When Mg2Pd5Ag3Au2 (No. 8) (at p = 2.5 GPa) is calculated with TM, the N(E) within ~0.4 eV of EF is 0.363 states/eV per atom.
We ran r2SCAN-L on SrCaPt6Al4 (No. 191) (remark: doubtful) and found that its N(E) within ~0.4 eV of EF is 0.271 states/eV per atom.
We ran WC on MgCr5S8 (F-43m) and found that its N(E) within ~0.4 eV of EF is 0.311 states/eV per atom, its spin polarization ratio near the Fermi energy is 96.36 % and its largest local spin magnetic moment μ_spin is 3.721 Bohr magnetons.
We ran DFT-r2SCAN on Pd4AgAuSn2 (No. 129) and found that its N(E) within ~0.4 eV of EF is 0.383 states/eV per atom.
When Mg3MoN3 (Cmcm) (+1.6% biaxial strain in the (001) plane) is calculated with r2SCAN-L, the N(E) within ~0.4 eV of EF is 0.117 states/eV per atom, the strain energy is 4.700 meV per atom and the average of the two in-plane principal stresses (tension taken as positive) is 4.352 GPa.
When HfTiNi2Cu2In2 (No. 82) is calculated with BLYP, the N(E) within ~0.4 eV of EF is 0.610 states/eV per atom.
We ran DFT-r2SCAN on UCo2Si2 (Fmmm) (+3% biaxial strain in the (001) plane, other dimensions held) and found that its N(E) within ~0.4 eV of EF is 0.693 states/eV per atom, its spin polarization ratio near the Fermi energy is 9.92 % and its largest local spin magnetic moment μ_spin is 2.248 Bohr magnetons.
We ran DFT (LDA) on Ta3Si (No. 82) and found that its N(E) within ~0.4 eV of EF is 0.676 states/eV per atom.
We ran rev-vdW-DF2 on MgLu2B6 (No. 191) (ordered, space group P6/mmm, 67% unlike pairs) and found that its N(E) within ~0.4 eV of EF is 0.257 states/eV per atom.
We ran r2SCAN+D3(BJ) on trirutile WV2O6 and found that its N(E) within ~0.4 eV of EF is 0.368 states/eV per atom, its spin polarization ratio near the Fermi energy is 99.21 % and its largest local spin magnetic moment μ_spin is 1.566 Bohr magnetons. Experiment gives it an ordered moment of 0.9 μB (for V, neutron powder diffraction).
We ran DFT (LDA) on Ta5VPt2 (P-4m2) (spins ferromagnetic) and found that its N(E) within ~0.4 eV of EF is 1.050 states/eV per atom and its largest local spin magnetic moment μ_spin is 0.000 Bohr magnetons.
When Gd3MgCd12 (P-6m2) is calculated with DFT-r2SCAN, the N(E) within ~0.4 eV of EF is 0.468 states/eV per atom, the spin polarization ratio near the Fermi energy is -9.81 % and the largest local spin magnetic moment μ_spin is 7.330 Bohr magnetons.
When Al4Zr2C5 (No. 166) ((10-10) in-plane biaxial strain of +1.5%, no out-of-plane cell relaxation) is calculated with DFT-r2SCAN, the N(E) within ~0.4 eV of EF is 0.151 states/eV per atom, the strain energy is 7.652 meV per atom and the average of the two in-plane principal stresses (tension taken as positive) is 6.667 GPa.
When CrInTe4 (No. 10) (-4.5% axial strain along [010] at fixed cross-section) is calculated with DFT-PBEsol, the N(E) within ~0.4 eV of EF is 0.517 states/eV per atom, the largest local spin magnetic moment μ_spin is 2.460 Bohr magnetons and the uniaxial stress (+ tensile, − compressive) is -2.865 GPa.
When NbPd3Ge2 (No. 194) (at the lattice parameters of NbNi3Ge2) is calculated with SOGGA, the N(E) within ~0.4 eV of EF is 0.573 states/eV per atom.
When Co4IrPtNi2Al8 (Fmm2) (on the lattice of Ru4IrPtNi2Al8) is calculated with DFT (LDA), the N(E) within ~0.4 eV of EF is 0.595 states/eV per atom, the spin polarization ratio near the Fermi energy is 0.85 % and the largest local spin magnetic moment μ_spin is 0.309 Bohr magnetons.
When TiNi3Si2 (No. 12) is calculated with DFT-HSE06, the N(E) within ~0.4 eV of EF is 0.405 states/eV per atom.
When V4Pd5Pt3 (No. 5) (+3% (001) biaxial strain) is calculated with DFT (LDA), the N(E) within ~0.4 eV of EF is 0.860 states/eV per atom.
We ran rev-vdW-DF2 on TiPbC2 (No. 156) (at the lattice parameters of GePbC2) and found that its N(E) within ~0.4 eV of EF is 0.273 states/eV per atom.
When PtNi3 (No. 139) (FM) is calculated with LDA (VWN), the N(E) within ~0.4 eV of EF is 1.576 states/eV per atom, the spin polarization ratio near the Fermi energy is -46.17 % and the largest local spin magnetic moment μ_spin is 0.667 Bohr magnetons.
When TiRhCoGa (No. 119) is calculated with DFT (LDA), the N(E) within ~0.4 eV of EF is 0.765 states/eV per atom and the largest local spin magnetic moment μ_spin is 0.636 Bohr magnetons.
When PdPt3Si4 (Cc) is calculated with DFT-PBEsol, the N(E) within ~0.4 eV of EF is 0.246 states/eV per atom and the ΔE relative to the Pm configuration is -1.146 meV per atom.
When Sc2Mn3Fe (No. 194) is calculated with SOGGA, the N(E) within ~0.4 eV of EF is 1.119 states/eV per atom, the spin polarization ratio near the Fermi energy is 3.35 % and the largest local spin magnetic moment μ_spin is 0.979 Bohr magnetons.
We ran DFT-r2SCAN on Ti2Ru2CoCuAl2 (No. 115) (ordered, space group P-4m2, 33% unlike pairs) and found that its N(E) within ~0.4 eV of EF is 0.363 states/eV per atom.
We ran SOGGA11 on Co2NiIr2Al5 (No. 2) (ordered variant in C2/m) and found that its N(E) within ~0.4 eV of EF is 0.462 states/eV per atom, its spin polarization ratio near the Fermi energy is 2.34 % and its largest local spin magnetic moment μ_spin is 0.382 Bohr magnetons.
When Ni4Mo3WS16 (No. 5) is calculated with DFT-r2SCAN, the N(E) within ~0.4 eV of EF is 0.570 states/eV per atom.
When Zr3Bi2As (Cmcm) (on the lattice of Zr3Bi2Sb) is calculated with DFT-PBEsol, the N(E) within ~0.4 eV of EF is 0.600 states/eV per atom, the Hill-averaged shear modulus GH is 54.89 GPa, the E_Hill is 134.4 GPa, the VRH Poisson's ratio is 0.224, the polycrystalline longitudinal sound velocity is 4.172 km s⁻¹ and the polycrystalline transverse sound velocity is 2.487 km s⁻¹.
When Rh3Ni3Ru2Al8 (No. 123) (ordered, space group P4/mmm, 50% unlike pairs) is calculated with MN15-L, the N(E) within ~0.4 eV of EF is 0.325 states/eV per atom.
When SnHg5S3TeSe2 (Cm) is calculated with LAK, the N(E) within ~0.4 eV of EF is 0.192 states/eV per atom.
We ran vdW-DF3-opt1 on Ni3HgAlGa (No. 47) (+1% (001) biaxial strain) and found that its N(E) within ~0.4 eV of EF is 0.474 states/eV per atom.
We ran MS2 on Sn7Ge4Si (No. 156) and found that its N(E) within ~0.4 eV of EF is 0.101 states/eV per atom.
We ran AM05 on Ta4MoRuC2N4 (No. 8) ((001) in-plane biaxial strain of +1.5%, no out-of-plane cell relaxation) and found that its N(E) within ~0.4 eV of EF is 0.444 states/eV per atom, its strain energy is 9.804 meV per atom and its average of the two in-plane principal stresses (tension taken as positive) is 8.903 GPa.